Q: What does r²SCAN give for cubic silver (space group Fm-3m)?
A: The νH is 0.366, the longitudinal sound speed in the polycrystalline material is 3.753 km s⁻¹, the polycrystalline transverse sound velocity is 1.725 km s⁻¹ and the Debye temperature from elastic constants is 223.7 K.
Measurements on it find a Poisson's ratio of 0.37 (polycrystal, 295 K), a longitudinal speed of sound of 3600 m/s (typical value), a transverse speed of sound of 1.61 km/s (isotropic) and a Debye temperature of 220 K (fcc).

Q: What does PET-OMat-S+D3(BJ) (machine-learned potential) give for In4Sb3P (space group P-43m)?
A: The νH is 0.311, the HV (empirical estimate) is 3.032 GPa, the longitudinal sound speed in the polycrystalline material is 3.666 km s⁻¹, the polycrystalline transverse sound velocity is 1.919 km s⁻¹ and the Debye temperature from elastic constants is 200.1 K.

Task: estimate the LDA result for cubic aluminum (space group Fm-3m).
Answer: νH 0.342, longitudinal sound speed in the polycrystalline material 6.589 km s⁻¹, polycrystalline transverse sound velocity 3.232 km s⁻¹ and Debye temperature from elastic constants 429.4 K
Experimentally, Al (Fm-3m) has a Poisson's ratio of 0.33 (>99.5% pure), a longitudinal speed of sound of 6300 m/s (293 K), a transverse speed of sound of 3111 m/s, or 3.111 km/s (293 K) and a Debye temperature of 428 K (referred to 0 K).

Q: What does PBE give for zinc blende aluminum arsenide?
A: The νH is 0.253, the longitudinal sound speed in the polycrystalline material is 5.789 km s⁻¹, the polycrystalline transverse sound velocity is 3.329 km s⁻¹ and the Debye temperature from elastic constants is 384.0 K.
Measurements on AlAs (F-43m) find a Poisson's ratio of 0.27, a longitudinal speed of sound of 5.7 km/s (approximate, derived from GaAs/AlAs superlattice line frequencies with elastic model, along growth axis, Raman folded acoustic phonons) and a Debye temperature of 417 K (cubic, 300 K).